Benchmark for perovskite Ti3AlC

### Bulk modulus
| source | value | notes |
|---|---|---|
| PET-OMAD-S (machine-learned potential) | 148.6 GPa | calculated |
| r²SCAN+rVV10 | 165 GPa | calculated |
| r2SCAN | 162 GPa | calculated |
| MACE-MPA-0 (machine-learned potential) | 157.5 GPa | calculated |
| HSE06 | 171.3 GPa | calculated |
| PBE | 154 GPa | calculated |
| PBEsol | 162.8 GPa | calculated |
| expt. | 140.4 GPa | powder |

### Poisson's ratio
| source | value | notes |
|---|---|---|
| PET-OMAD-S (machine-learned potential) | 0.244 | calculated |
| MACE-MPA-0 (machine-learned potential) | 0.266 | calculated |
| r2SCAN | 0.228 | calculated |
| PBEsol | 0.227 | calculated |
| HSE06 | 0.219 | calculated |
| expt. | 0.25 | powder |

### Shear modulus
| source | value | notes |
|---|---|---|
| PET-OMAD-S (machine-learned potential) | 91.84 GPa | calculated |
| MACE-MPA-0 (machine-learned potential) | 87.16 GPa | calculated |
| HSE06 | 118.5 GPa | calculated |
| r2SCAN | 109 GPa | calculated |
| PBE | 102 GPa | calculated |
| r²SCAN+rVV10 | 110 GPa | calculated |
| PBEsol | 108.5 GPa | calculated |
| expt. | 83.4 GPa | powder |